DFT results

stibnite antimony(III) sulfide (space group Pnma, orthorhombic) was studied in r2SCAN+D3, where its C33 equals 44.9 GPa, its C44 equals 32.2 GPa and its C66 equals 8.8 GPa.
Bi2O6Sr (space group P-31m, trigonal) was studied in LAK, where its atomic volume equals 16.3 Å³/atom. In experiments on Bi2O6Sr (P-31m), the volume is 15.77 Å³/atom (diffraction).
antifluorite disodium selenide was studied in PBE+D3, where its calculated min. direct gap equals 2.19 eV.
Within PBE+D3, CuNb3O8 (space group P21/c, monoclinic) is found to have a ΔHf of -2.33 eV atom⁻¹.
pyrophanite (manganese(II) titanate) (space group R-3, rhombohedral) was studied in r2SCAN+U, with HSE06's ε∞ (remark: the highest of several in any direction), where its LO(Γ) frequency equals 764 1/cm.
Within PBE0, marcasite-type FeSe2 (space group Pnnm) is found to have a lattice parameter along the a axis of 4.755 angstrom, a length of lattice vector b of 5.781 angstrom and a unit cell dimension c of 3.612 angstrom. In experiments on it, a = 4.8, b = 5.782, c = 3.583 Å (diffraction, on the paper's own axes).
Within rVV10, CeIn3 (space group Pm-3m) is found to have an atomic volume of 26.8 Å³/atom. Experiment gives CeIn3 (Pm-3m) a volume of 25.80 Å³/atom (diffraction).
Within PBE, B8Cd12Ge17O58 (space group P-4, tetragonal) is found to have an atomic volume of 11.6 Å³/atom. As measured, it has a volume of 11.02 Å³/atom (293 K, diffraction).
V4O7 (space group P-1) was studied in HSE06+D3, where its atomic volume equals 9.8 Å³/atom. In the lab, it shows a volume of 9.82 Å³/atom (diffraction).
Within revPBE, Fe2SiO4 (ferrous orthosilicate) (space group Pnma, orthorhombic) is found to have a spin contribution to the Fe magnetic moment of 3.36 Bohr magnetons. Experiment gives it an ordered moment of 3.9 μB (olivine, for Fe, Fe II site, neutron diffraction).
T′-neodymium copper oxide was studied in HSEsol (remark: of the electrons alone, at long wavelengths), where its refr. index equals 2.20 and its optical birefringence equals 0.280.
Within r2SCAN+rVV10, at 300 K with vibrations, rock-salt BaS (space group Fm-3m) is found to have an atomic volume of 33.0 Å³/atom. Measurements on it find a volume of 32.58 Å³/atom (diffraction).
Within r²SCAN, cementite-type Pd3Si is found to have a lattice parameter along the a axis of 5.864 angstrom, a length of lattice vector b of 7.556 angstrom and a unit cell dimension c of 5.272 angstrom. Experimentally, it has a = 5.735, b = 7.555, c = 5.26 Å (diffraction, on the paper's own axes).
anatase titania was studied in optB88-vdW (remark: without LO-TO splitting), where its highest Γ-point phonon frequency equals 611 1/cm. Experimentally, it has a highest zone-centre phonon of 639 cm⁻¹ (anatase, powder, Raman).
LaPt (space group Cmcm) was studied in revPBE, where its ΔHf equals -1.18 eV atom⁻¹. In the lab, LaPt (Cmcm) shows a formation enthalpy of -199 kJ/mol (298 K, high temperature calorimetry).
Within optB88-vdW, Re4Si7 (space group Cm) is found to have a lattice parameter along the a axis of 23.384 angstrom, a length of lattice vector b of 3.176 angstrom, a unit cell dimension c of 8.351 angstrom and a crystallographic angle β of 93.07 degrees.
orthorhombic holmium ferrite was studied in r2SCAN+rVV10, where its atomic volume equals 11.0 Å³/atom. Experiment gives it a volume of 11.22 Å³/atom (diffraction).
Within RPBE, cubic barium difluoride is found to have a lattice parameter along the a axis of 6.358 angstrom. In experiments on it, a = 6.19 Å.
Within PBE, GaCl3 (gallium(III) chloride) (space group C2/m, monoclinic) is found to have a lattice parameter along the a axis of 12.916 angstrom, a length of lattice vector b of 7.708 angstrom, a unit cell dimension c of 7.612 angstrom and a crystallographic angle β of 127.39 degrees.
Within PBE+D3, filled skutterudite Fe4P12Pr (remark: 4f moments left out) is found to have a net magnetization of 0.00 μB per atom.
Within r2SCAN+rVV10, MnPd (space group Pm-3m, cubic) is found to have an atomic volume of 14.5 Å³/atom. Experimentally, MnPd (Pm-3m) has a volume of 15.63 Å³/atom (diffraction).
Within PBE+D3, LuPrSe3 (space group Cmcm, orthorhombic) (remark: 4f levels left out) is found to have a calculated band gap Eg of 0.37 eV. Experiment gives LuPrSe3 (Cmcm) an optical gap of 1.56 eV (at an unstated temperature, by diffuse reflectance).
Within OFR2, B1 hafnium mononitride is found to have a C33 of 628 GPa, a C44 of 117 GPa and a C66 of 117 GPa. Experiment gives it a C44 of 150 GPa (295 K, neutron scattering).
V5Ge3 (space group I4/mcm) was studied in rVV10, where its lattice parameter along the a axis equals 9.617 angstrom and its unit cell dimension c equals 4.866 angstrom. Experiment gives V5Ge3 (I4/mcm) a = 9.566, c = 4.841 Å (polycrystal, powder X-ray diffraction).